Simulation summary

Crystal & Symmetry & System & Theory & Remark & Result & experiment \\
\hline
rhombohedral Sc$_{4}$Al$_{3}$GaO$_{12}$ & No. 146 & - & GGA-PBEsol & - & energy of formation -3.17 eV/atom & - \\
spinel cadmium aluminate & - & - & LDA & - & energy of formation -2.78 eV/atom & formation enthalpy -1917 kJ/mol (298 K, Kubaschewski's thermochemical tables) \\
hexagonal NiPt(11$\bar{2}$0) slab & No. 187 & t$_{film}$ = 9.5 Å & GGA-PBE & - & mean distance to the nearest neighbour 2.528 Å; distance between the film's outermost nuclei 8.027 Å; shortest distance between two atoms 2.446 Å & - \\
rock-salt NaCl & Fm-3m & (001) surface, 11.2 Å film & GGA-PBEsol & - & ionization energy 6.71 eV & NaCl (Fm-3m): ionisation energy 8.54 eV (photoelectric threshold) \\
monoclinic NiNbO$_{4}$(001) slab & No. 13 & t$_{film}$ = 5.0 Å & GGA-PBEsol & - & electron affinity 6.15 eV & - \\
ZnAl2SiO6 & P-3m1 & neutral Zn vacancy, 40-atom cell & PBE+D3(BJ) & - & mean outward shift of the defect site's first shell of neighbours 0.032 Å; largest shift of a host atom 0.081 Å & - \\
macedonite (lead titanate) & - & neutral Li in an interstitial position (Li$_{\mathrm{i}}$), simulation box of 30 atoms & HSE06 & doubtful & net spin moment of the cell 0.500 μB; largest spin moment on one atom 0.101 μB & - \\
tetragonal NaLuO$_{2}$(001) slab & No. 141 & t$_{film}$ = 10.1 Å & GGA-PBE & - & electron affinity 1.47 eV & - \\
Mg2Sc & P63/mmc & (10-10) surface, 11.1 Å film & GGA-PBEsol & - & density of states within about 0.2 eV of the Fermi level 1.225 states/eV per atom & - \\
hexagonal IrPtAu$_{2}$(11$\bar{2}$0) slab & No. 187 & t$_{film}$ = 5.5 Å & GGA-PBE & - & calculated band gap 0.00 eV & - \\
ilmenite CdTiO3 & R-3 & (10-11) surface, 17.4 Å film & r²SCAN & - & ionization energy 6.39 eV & - \\
cubic ZnCdAl$_{4}$O$_{8}$ & No. 216 & - & GGA-PBE & - & energy of formation -2.52 eV/atom & - \\
monoclinic Ga$_{2}$AlPAs$_{2}$ & No. 6 & - & RPBE & - & calculated widest gap near the Fermi level 0.758 eV; calculated gap between filled and empty levels 0.758 eV & - \\
Cs2KScH6 & Fm-3m & - & GGA-PBEsol & - & mean electron mass 0.76 m_e & - \\
monoclinic NbSnS$_{4}$ & No. 12 & 2D slab, 1L & LDA & - & work function 5.92 eV & - \\
tetragonal HfZrO$_{4}$ (HZO) & No. 115 & neutral Hf self-interstitial (Hf$_{\mathrm{i}}$), 24-atom supercell, elemental reference states & GGA-PBE & doubtful & defect formation energy 4.11 eV & - \\
θ-TaN & P-6m2 & (11-20) surface, 10.2 Å film & GGA-PBEsol & - & density of states within about 0.2 eV of the Fermi level 0.425 states/eV per atom & - \\
monoclinic VSnS$_{4}$ & No. 10 & 2D slab, 1L & LDA & - & energy of formation -0.62 eV/atom & - \\
antifluorite potassium hexachloroplatinate(110) slab & No. 225 & t$_{film}$ = 3.4 Å & GGA-PBEsol & - & ionization energy 6.76 eV & - \\
orthorhombic tridymite (SiO2) & C2221 & (110) surface, 13.1 Å film & HSE06@PBE & - & calculated smallest direct gap 3.678 eV & bulk SiO2 (P42/mnm): optical gap 8.75 eV (single crystal, 290 K, optical absorption threshold) \\
rhombohedral InAlO$_{3}$ & No. 161 & - & SevenNet-l3i5+D3(BJ) (machine-learned potential) & - & elastic constant C44 89.83 GPa; highest zone-centre vibration of the computed cell 689.2 cm⁻¹; Poisson's ratio (Hill average) 0.264; longitudinal speed of sound in a polycrystal 7.051 km/s; transverse speed of sound in a polycrystal 3.993 km/s; elastic Debye temperature 606.9 K & - \\
ε-indium monoselenide & No. 187 & - & PBE+D3(BJ) & - & calculated band gap 0.32 eV & band gap 1.31 eV (4 K, near-band-edge photoluminescence peak) \\
zinc-blende silicon carbide(110) slab & - & 9.3 Å film with H-terminated surfaces & HSE06@PBE & - & calculated band gap 2.99 eV & bulk SiC (3C, F-43m): band gap 2.4 eV (300 K) \\
rhombohedral SnSb$_{2}$Se$_{2}$Te$_{2}$ & No. 160 & - & PBE+D3(BJ) & - & volume 28.9 Å³/atom & - \\
rhombohedral In$_{4}$AlP$_{5}$(11$\bar{2}$0) slab & No. 160 & t$_{film}$ = 8.3 Å & GGA-PBEsol & - & ionization energy 5.37 eV & - \\
MoPt & - & (001) film, about 10 Å thick ({10-10} on the underlying hexagonal axes), with Ir for the outermost Pt & LDA & - & calculated band gap 0.00 eV & - \\
monoclinic TiWNi$_{4}$(100) slab & No. 12 & t$_{film}$ = 7.8 Å & PET-OMat-S (machine-learned potential) & - & surface energy 2.44 J/m2 & - \\
ferroelectric sodium nitrite(100) slab & - & t$_{film}$ = 5.3 Å & SevenNet-0 (machine-learned potential) & - & surface energy 0.24 J/m2 & - \\
monoclinic KSb$_{2}$(010) slab & No. 12 & t$_{film}$ = 6.3 Å & r²SCAN & - & mean distance to the nearest neighbour 3.022 Å; distance between the film's outermost nuclei 4.103 Å; shortest distance between two atoms 2.786 Å & - \\
monoclinic BaMg$_{2}$Al$_{2}$ & No. 8 & substitutional Ga on the Al site (GaAl) (next to 3 Al and 3 Mg), 1 out of 12 & GGA-PBE & - & substitution energy -0.43 eV & - \\
trigonal InGaSb$_{2}$(11$\bar{2}$0) slab & No. 156 & t$_{film}$ = 8.9 Å & LDA & - & ionization energy 4.98 eV & - \\
tetragonal tungsten disilicide(100) slab & - & t$_{film}$ = 6.5 Å & GGA-PBE & - & density of states within about 0.2 eV of the Fermi level 0.711 states/eV per atom & - \\